At the r2SCAN+rVV10 level, ordered EuI₁.₂₅Br₀.₇₅ (Pm, monoclinic) shows a volume per atom of 33 Å^3/atom. At the r2SCAN+U level, brownmillerite-type Ca₂Co₂O₅ (Pnma, orthorhombic) shows a volume per atom of 12 Å^3/atom. In experiments on Ca2Co2O5 (Pbcm), the volume is 12.01 Å³/atom (300 K, diffraction).